Computed values

compound, space group, system, functional, calculated band gap [eV], experiment
silicon, -, -, PBE0@PBE, 1.7, "band gap 1.1 eV (diamond structure, 0 K)"
InAl2NP2, P3m1, "(11-20) surface, 5.6 Å film", DFT-LDA, 0.6, -
3C-silicon carbide, -, "(110) surface plane, film thickness: 9.2 Å, termination: H", HSE, 3.0, "bulk SiC (3C, F-43m): band gap 2.42 eV (indirect, cryogenic temperature)"
Pt9GaSn2, "P-3m1, No. 164", -, r²SCAN, 0.0, -
CdZn4S4Se, "R3m, No. 160", "(11-20) surface plane, thickness t = 7.8 Å", GGA-PBEsol, 2.1, -
ZrSn3S8, "C2/m, No. 12", "2D sheet, number of layers: 2", r²SCAN+D3(BJ), 1.1, -
Li2Ga, Cmcm, "(010) surface, 18.7 Å film", SCAN, 0.0, -
platinum disulfide, "P-3m1, No. 164", "2D sheet, number of layers: 4", PBE+D3(BJ), 0.4, "PtS2 (1T layered, P-3m1): band gap 1.03 eV (few layers, film, 3.8 nm, 77 K, STS)"
Al2PN, -, 2D sheet, DFT-LDA, 1.0, -
SnSi2, "I4_1/amd, No. 141", "(100) surface plane, film thickness: 6.1 Å, termination: H", RPBE, 1.0, -
LiGeNO, "Pca2_1, No. 29", -, HSE06@PBE, 5.0, -
α-Ga2O3, R-3c, "(0001) surface, 9.1 Å film", HSE06@PBE, 4.3, "bulk Ga2O3 (α, corundum, R-3c): band gap 5.1 eV"
TiZrO4, P4/nbm, -, PBEsol0, 5.3, "TiZrO4 (alloy, Pbcn): band gap 3.65 eV (diffuse reflectance at room temperature)"
Rh2O3(II)-type indium oxide, -, -, PBE0, 3.2, "In2O3 (Ia-3): optical gap 3.7 eV (roughly, the onset of strong absorption, above a weak onset, at an unstated temperature)"
iridium diselenide, "Pa-3, No. 205", -, HSE03, 0.0, "IrSe2 (Pnma): optical gap 1.0 eV (298 K, approximate)"
KNaTe, "Pnma, No. 62", "(001) surface plane, thickness t = 4.6 Å", HSE06@PBE, 2.5, -
fluorite calcium fluoride, -, "(111) surface plane, thickness t = 6.2 Å", HSE, 8.5, bulk CaF2 (Fm-3m): band gap 12.5 eV
ordered AlP0.75As0.25, "Amm2, No. 38", -, GGA-PBEsol, 1.2, -
GaScO3, Cm, -, r²SCAN+rVV10, 3.7, -
RuNi, "P4/mmm, No. 123", "(101) surface plane, thickness t = 8.5 Å", BLYP, 0.0, -
β-germanium nitride, "P6_3/m, No. 176", "(0001) surface plane, thickness t = 4.6 Å", PBE0@PBE, 2.2, -
sodium hydride, "Fm-3m, No. 225", -, GW (G0W0@PBEsol), 6.0, -
NiAl, R-3m, "(10-10) surface, 6.3 Å film", GGA-PBE, 0.0, "bulk NiAl (CsCl structure, Pm-3m): band gap 0 eV (metallic, no gap)"
tungsten disulfide, "P6_3/mmc, No. 194", "2D sheet, number of layers: 2", GLLB-SC, 2.0, "WS2 (2H monolayer, P63/mmc): optical gap 2.02 eV (monolayer, film, 80 K, photoluminescence)"
Pd3Pt5Se8, "P1, No. 1", -, GGA-PBEsol, 0.0, -
ordered In0.5Ga0.5Te, "P6_3mc, No. 186", "2D sheet, 1-layer slab", HSE06@PBE, 2.0, -
Cu3VSe4, P-43m, -, r²SCAN, 1.0, -
TiSnSSe3, "Pm, No. 6", "2D sheet, 1-layer slab", r²SCAN+SOC, 0.0, -
wurtzite GaN, P63mc, "(10-10) surface, 8.3 Å film", HSE06@PBE, 2.9, "bulk GaN (wurtzite, P63mc): band gap 3.45 eV (298 K)"
rubidium fluoride, "Fm-3m, No. 225", "(001) surface plane, thickness t = 8.2 Å", GGA-PBE, 4.9, "bulk RbF (rock salt, Fm-3m): band gap 10.3 eV (mostly low-temperature values)"
bismuth telluride, "R-3m, No. 166", "2D sheet, number of layers: 3", HSE, 0.8, "Bi2Te3 (R-3m): band gap 0.1 eV (film, 2 layers, Scanning tunnelling spectroscopy)"
GaInO3, Cm, -, HSE06@PBE, 3.0, "GaInO3 (β-Ga2O3 type, C2/m): band gap 3.3 eV (approximate)"